Computed values

r2SCAN meta-GGA gives Zn₄La [Cmcm] a formation enthalpy of -0.38 eV atom⁻¹. As measured, it has a formation enthalpy of -162 kJ/mol (give or take 0.031, at 298 K, by solution calorimetry in tin).
r²SCAN+rVV10 gives La₄Sb₃Cl [I4/mmm] a formation enthalpy of -1.64 eV atom⁻¹.
DFT (PBEsol) predicts that Ti₂CSb [P6₃/mmc] has a formation enthalpy of -0.77 eV atom⁻¹.
r2SCAN meta-GGA predicts that MoMg₁₅Si₁₆O₄₈ [Cm] has a formation enthalpy of -2.74 eV atom⁻¹.
r2SCAN meta-GGA gives Ag2TiO3 [C2/c] a formation enthalpy of -1.74 eV atom⁻¹.
r2SCAN meta-GGA predicts that Pd₈Fe [I4/mmm] has a formation enthalpy of -0.10 eV atom⁻¹.
r²SCAN+rVV10 predicts that Pd₂Cs₂Sb [R3̄m] has a formation enthalpy of -0.38 eV atom⁻¹.
r2SCAN meta-GGA predicts that La₃P₂Se [P3̄m1] has a formation enthalpy of -2.04 eV atom⁻¹.
r2SCAN meta-GGA gives PbAgEr [P6̄2m] a formation enthalpy of -0.46 eV atom⁻¹.
r2SCAN meta-GGA predicts that Cu₄UThSi₄ [P4/mmm] has a formation enthalpy of -0.51 eV atom⁻¹.
HSE06 hybrid DFT gives ZnCu₂SiSe₃S [Pc] a formation enthalpy of -0.59 eV atom⁻¹.
r2SCAN meta-GGA predicts that hexaindium heptasulfide [P2₁/m] has a formation enthalpy of -0.71 eV atom⁻¹.